Simulation summary

| compound | space group | case | measured | theory | remark | result |
|---|---|---|---|---|---|---|
| CrSb | P63/mmc | on the lattice of TiSb | - | DFT-PBEsol | - | lowest optical phonon at the zone centre (negative if imaginary) 117.7 cm⁻¹ |
| hexagonal MoC | P6₃/mmc, no. 194 | under 10 GPa | - | DFT-r2SCAN | - | density of states within about 0.4 eV of the Fermi level 0.332 states/eV per atom |
| trigonal CaZn₂P₂ | P-3m1, no. 164 | (0001) in-plane biaxial strain of +2%, no out-of-plane cell relaxation | - | DFT-PBEsol | without LO-TO splitting | highest zone-center phonon frequency 287 cm⁻¹ |
| Li2SnTeO6 | R3 | - | - | revTPSS | - | hole mass (harmonic mean over directions) 2.414 m_e |
| hexagonal Cu₃N | P6₃22, no. 182 | - | Cu3N (Pm-3m): volume 13.87 Å³/atom (diffraction) | DFT-PBE | - | volume 11.3 Å³ per atom |
| Cu₂WS₂Se₂ | - | two-dimensional crystal, in-plane strain: +1.6%, biaxial | - | HSEsol | doubtful: the step to a band edge, which was taken from another method's bands, may not hold here | ionization potential 6.36 eV |
| orthorhombic BaTiO₃ | Amm2, no. 38 | (001) in-plane biaxial strain of -2% | unstrained BaTiO3 (tetragonal, P4mm): band gap 3.3 eV | GW (G₀W₀@PBE) | - | computed band gap 3.95 eV |
| monoclinic CaMnF₅ | C2/c, no. 15 | - | - | DFT-r2SCAN | - | largest spin moment on one atom 3.730 μB |